{"compound": "K2NiI2Br2", "space_group": "Fmmm", "method": "HSE06", "calculated electronic band gap [eV]": 2.10}
{"compound": "scandium gold silicide Sc2AuSi2", "space_group": "P4/mbm, tetragonal", "method": "r2SCAN", "zz component of the Au electric-field-gradient tensor in its principal axis system [×10²¹ V/m²]": -4.08, "EFG asymmetry parameter η at the Au site": 0.00}
{"compound": "Ba4Pd2In3", "space_group": "C2/m", "method": "r2SCAN", "resistivity–mean free path product along the worst axis [×10⁻¹⁶ Ω m²]": 54.0}
{"compound": "cobalt aluminum fluoride CoAlF5", "space_group": "Immm, orthorhombic", "method": "r2SCAN+U shifted to the HSE06 gap", "refractive index n along [100] at λ = 589 nm": 1.45, "index of refraction for b-polarized light (589 nm)": 1.43, "n_c(589 nm)": 1.44}
{"compound": "LaYIn2 intermetallic", "space_group": "Pmmm, orthorhombic", "method": "r2SCAN", "antiferromagnetic-to-paramagnetic transition temperature [K]": 59}
{"compound": "GdPt intermetallic", "space_group": "Pnma, orthorhombic", "method": "PBE0", "ΔH_f [eV atom⁻¹]": -1.28, "measured": "formation enthalpy -218.6 kJ/mol, or -1.133 eV/atom (powder, direct synthesis calorimetry)"}
{"compound": "tetragonal CdZnTe2(100) [zincblende (110)] with a tetragonal CuInS2(110) overlayer", "method": "r2SCAN+rVV10", "work of separation [J m-2]": 0.45, "interface dipole [eV]": 0.43}
{"compound": "InAlP (In fraction 0.4375)–Hg0.0625Zn0.9375S0.6875Te0.3125 heterointerface (substrate: GaAs(110))", "method": "HSE06+SOC", "remark": "this method failed a lab check: barrier for electrons", "E_c(Hg0.0625Zn0.9375S0.6875Te0.3125) - E_c(In0.4375Al0.5625P) [eV]": -0.201}
{"compound": "tetragonal Pb2ZrTiO6(100) [perovskite (110)] contacted by cubic FeCo(110)", "method": "r2SCAN+rVV10 with HSE06 band edges", "remark": "this method failed a lab check: a barrier's change between two metals on one substrate", "n-type barrier height [eV]": 0.60, "p-type barrier height [eV]": 2.52}
{"compound": "beta-silicon triboride", "method": "r2SCAN", "electron polaron mass [m0]": 0.58}
{"compound": "BaSr2LaIr intermetallic", "space_group": "P4/mmm, tetragonal", "method": "r2SCAN", "zz component of the Ir electric-field-gradient tensor in its principal axis system [×10²¹ V/m²]": 22.9, "EFG asymmetry parameter η at the Ir site": 0.00, "abs(C_Q) for Ir [MHz]": 453, "highest-frequency Ir NQR line [MHz]": 226}
{"compound": "Ra2In2O5", "space_group": "Ima2", "system": "Mg on In's site, site 4b at 0.25 0.56 0.02, in the growth that favours it most", "method": "r2SCAN with HSE06 band edges", "formation energy at the VBM for charge state 0 [eV]": 1.09, "formation energy at the VBM for charge state -1 [eV]": 1.83}